DFT-PBE run on SnSi3C2Ge2 in Pmm2, +2.4% biaxial strain in the (100) plane finished: theoretical electronic band gap = 0.00 eV
HSE06@PBE run on Sn2Ge2SSe3 in Pm, monoclinic, -1.5% biaxial strain parallel to (001) finished: theoretical electronic band gap = 1.01 eV
DFT-PBEsol run on Nb3Se4 in P63/m, hexagonal finished: theoretical electronic band gap = 0.00 eV; vs experimental value: band gap = 0 eV (a metal, no gap)
hybrid DFT (HSE06) run on ScCu2GaO4 in P312, trigonal finished: theoretical electronic band gap = 3.05 eV
DFT-PBEsol run on Ti4NbN5 in R-3m, -0.8% uniaxial strain along [0001] finished: theoretical electronic band gap = 0.00 eV
DFT (LDA) run on AgBiPI in R3m finished: theoretical electronic band gap = 0.00 eV
DFT-PBEsol run on Fe3Co2 in I4/mmm, +0.75% biaxial strain in the (001) plane finished: theoretical electronic band gap = 0.00 eV
WC run on bcc Bi, pressurized to 0.5 GPa finished: theoretical electronic band gap = 0.00 eV; vs experimental value: Bi (phase not stated): band gap = 0.8 eV (monolayer, planar honeycomb bonded to SiC(0001), topologically nontrivial gap)
DFT-PBE run on VNbS4 in Pmma, orthorhombic finished: theoretical electronic band gap = 0.00 eV
mBJ run on Mg3ZnO4 in P3m1, trigonal, -1.5% biaxial strain parallel to (11-20) finished: theoretical electronic band gap = 3.97 eV
PBE0 run on CuPt-type InGaAs2 finished: theoretical electronic band gap = 1.09 eV; vs experimental value: Ga0.5In0.5As (alloy, F-43m): band gap = 0.72 eV (polycrystal, 300 K, direct, n = 5e16 to 2.5e18 cm-3, photoconductivity)
GW (G0W0 from PBE) run on CrSi2 in P6422, +2.4% uniaxial strain along [0001] finished: theoretical electronic band gap = 0.52 eV; vs experimental value: unstrained CrSi2 (C40 hexagonal, P6222): band gap = 0.35 eV (indirect)
WC run on CsKO in F-43m, cubic, +0.8% biaxial strain parallel to (111) finished: theoretical electronic band gap = 1.93 eV
DFT (LDA) run on Al3FeCo2Ni2 in I4mm, +1.6% uniaxial strain along [100] finished: theoretical electronic band gap = 0.00 eV
GFN1-xTB (tight binding) run on Nb2W2Se7Te in Cm, monoclinic, +3% (100) biaxial strain, out-of-plane dimension fixed finished: theoretical electronic band gap = 0.00 eV
DFT-PBEsol run on Li3Bi in Fm-3m, cubic, pressurized to 2 GPa finished: theoretical electronic band gap = 0.43 eV; vs experimental value: Li3Bi (Fm-3m) at ambient pressure: band gap = 0.7 eV (thermal gap)